At the PET-OMat-S (machine-learned potential) level, the (001) surface of Co2Cu3 (Immm) (18.4 Å film) shows a surface energy of 1.80 J/m².
According to PBEsol, the (110) face of titanium nitride (TiN) (t_film = 10.4 Å) has a mean nearest-neighbour (NN) spacing of 2.042 Å, a height difference between the highest and lowest nuclei in the film of 8.857 Å and a minimum nearest-neighbour distance of 1.974 Å.
At the LDA level, BaCaHfZrO6 (I-4) (remark: doubtful: it includes the strain energy of another functional's geometry) shows a formation energy per atom of -3.78 eV/atom.
At the rev-vdW-DF2 level, Sb at the Mo position in hexagonal MoWSe2Te2 (P-6m2, hexagonal) (1-in-4 replacement) shows a cell length a of 3.385 Å, a lattice constant c of 14.25 Å, a ⟨d⟩ from the doped site to its 6 NNs of 2.954 Å and a volumetric strain based on volume per atom of 4.895 %.
According to PBEsol, the (001) face of monoclinic TiGeSi (C2/c, monoclinic) (t_film = 10.8 Å) has a mean nearest-neighbour (NN) spacing of 2.552 Å, a height difference between the highest and lowest nuclei in the film of 9.017 Å and a minimum nearest-neighbour distance of 2.477 Å.
According to rSCAN, MoSiO4 (Cmmm) (remark: doubtful: the cell's symmetry or starting geometry may have kept it from a lower structure) has a density of states within about 0.4 eV of the Fermi energy of 0.301 states/eV per atom.
At the EAM (force field) level, the (110) face of tetragonal intermetallic TaW2Mo2 (I4/mmm, tetragonal) (t_film = 6.8 Å) shows a surface energy of 2.25 J/m².
When CuCl (P63mc) is measured, the volume is 21.25 Å³/atom (diffraction). According to PET-OMAD-S (machine-learned potential), wurtzite CuCl has an average volume per atom of 18.5 Å³/atom.
At the PBE+D3(BJ) level, the neutral C vacancy (site 1 of 3) in trigonal GeSi8C3 (P3m1, trigonal) (36-atom cell, chemical potentials of the pure elements) (remark: doubtful: it includes the strain energy of another functional's geometry) shows an energy of formation of -1.47 eV.
At the r2SCAN level, the neutral Ge vacancy in cubic Mg2GeO4 (Fd-3m, cubic) (supercell size: 28 atoms) shows a net spin magnetic moment per cell of 3.999 μB.
According to RPBE, the (001) face of cubic Co (Fm-3m, cubic) (t_film = 8.7 Å) has a density of states within about 0.2 eV of the Fermi energy of 1.177 states/eV per atom, a spin polarization near the Fermi level of -77.86 % and a largest local magnetic moment (spin contribution) of 1.813 μB.
According to MACE-MPA-0 (machine-learned potential), Mn substituting for V in VN (P63/mmc) (1 in 18) has an energy of substitution of 1.14 eV.
At the HSE06+D3(BJ) level, a two-dimensional (2D) nanosheet of hexagonal indium telluride (InTe) (P-6m2, hexagonal) (3 ML) shows a valence band maximum below the vacuum level of 5.12 eV.
As measured, bulk HfO2 (amorphous) has a band gap of 5.7 eV (electron energy loss spectroscopy). At the HSE06@PBE level, the (100) surface of HfO2 (P42/nmc) (7.1 Å film) shows a calculated band gap of 5.48 eV.
Measurements on bulk As2O3 (monoclinic, P21/c) find a band gap of 4.0 eV. According to r2SCAN+D3(BJ), a two-dimensional (2D) nanosheet of orthorhombic As2O3 (Fdd2, orthorhombic) (3 ML) has a calculated band gap of 4.04 eV.
According to r2SCAN, K8Sn3SiO12 (Pm) (remark: doubtful) has a m_h* (harmonic average over directions) of 3.172 m0.
According to rigid-ion Morse (force field), the (100) face of tetragonal SnGeO4 (P-421m, tetragonal) (t_film = 4.7 Å) has a surface energy of 1.91 J/m².
According to PET-OMAD-S (machine-learned potential), Li2Ga2SeS3 (Cm) has a transverse acoustic velocity v_T in polycrystalline form of 2.253 km/s and a Debye temperature (elastic) of 275.0 K.
According to SevenNet-l3i5 (machine-learned potential), Bi4PO4Cl (C2/m) has a lowest zone-centre optic mode frequency (negative when imaginary) of 22.57 cm⁻¹.
According to PBEsol, the (110) face of orthorhombic intermetallic CoPd2Ni (Pmm2, orthorhombic) (t_film = 10.6 Å) has a surface energy of 1.86 J/m².
According to PBEsol, the neutral Si vacancy (next to 2 Si, 4 Ti and 3 Zr) in orthorhombic zirconium titanium silicide (ZrTiSi2) (Pmn21, orthorhombic) (supercell size: 32 atoms) has a density of states within about 0.4 eV of the Fermi energy of 0.514 states/eV per atom.
According to PBE, the (010) face of MnP-type ZrTe (t_film = 3.8 Å) has a work function φ of 3.81 eV.
According to r2SCAN, the (11-20) face of trigonal cadmium mercury telluride (CdHg2Te3) (P3m1, trigonal) (t_film = 4.6 Å) has an electron affinity χ of 3.57 eV.
When the (110) surface of Pd (Fm-3m) is measured, the work function is 5.07 eV ((110) face, from a review of measurements). At the LDA level, the (110) face of Pd (t_film = 6.9 Å) shows a work function φ of 5.06 eV.